Simulation summary

Within the study of adsorption in HSE06 (starting from r2SCAN+rVV10's structures), the (100) ZnTe surface in P4₂/mnm (slab: large) is found to have an adsorption energy of CO by HSE06 of -0.10 eV.
Within DD-RSH-CAM with spin-orbit coupling, SrLaAlTiO₆ in F4̄3m is found to have a calculated excess of the least direct gap over the band gap by DD-RSH-CAM of 0.00 eV.
the (0001) Na₃Be₂ZnP₃ surface in P6̄2m was studied in DFT (r2SCAN), where its ionization energy equals 1.83 eV.
Within hybrid DFT (HSE06), olivine-type Mg₂SiS₄ in Pnma is found to have a calculated least direct gap of 4.03 eV.
Within DFT (r2SCAN), Zr₈Os₁₃Si₃ in P3̄m1 is found to have an energy of formation of -0.51 eV/atom.
Within DFT (r2SCAN), ScHfTi2N4 in C2/m is found to have a calculated band gap of 0.00 eV.
Ba3Lu4O9 in R3 was studied in DFT (r2SCAN), where its volume equals 16.1 Å³/atom. In the lab, it shows a volume of 16.24 Å³/atom (diffraction).
Y2NiB10 in Pbam was studied in DFT (r2SCAN), where its energy of formation equals -0.57 eV/atom.
Within DFT (r2SCAN), AlSiCN in Pmn2₁ is found to have a density of 3.24 g/cm³, an energy above competing phases of 54 meV/atom and a cohesive energy of 6.08 eV/atom.
Tl4Sr8Nb11ReO40 in P4 was studied in DFT (r2SCAN), where its largest atomic moment equals 0.15 μB, its magnetisation equals 0.00 T, its size of the spin polarisation at Fermi level equals 46 % and its lead of parallel spins over the best other order equals 23 meV per magnetic atom.
Ni₂SbTe₂ in P6₃/mmc was studied in DFT (r2SCAN), where its net moment equals 0.00 μB/atom.
AgBi8Sc7(BO3)16 in P-1 was studied in r2SCANh, where its calculated band gap equals 1.74 eV.
Within DFT (PBEsol), shandite-type Pd₃Pb₂S₂ (compare: structure) is found to have a volume in PBEsol of 20.12 Å³ per atom and a formation energy in PBEsol of -0.442 eV per atom.
GeSiP2 in R3m was studied in HSE06 with spin-orbit coupling, where its excess of the least direct gap over the band gap by HSE06 with spin-orbit coupling equals 1.52 eV and its narrowing of HSE06's band gap by spin-orbit coupling equals 0.00 eV.
Within DFT (PBEsol), Ni3Sn-type LaAl₃ in P6₃/mmc is found to have a bulk modulus of 68 GPa. In the lab, LaAl3 (P63/mmc) shows a bulk modulus of 63 GPa (high-pressure equation of state).
Li4CdSi2Te3Se4 in C2 was studied in the study of doping limits (r2SCAN+rVV10, against HSE06's band edges), where its p-type doping limit above the valence-band top equals 0.84 eV, its n-type doping limit below the conduction-band bottom equals 1.48 eV and its lower doping limit equals 0.84 eV.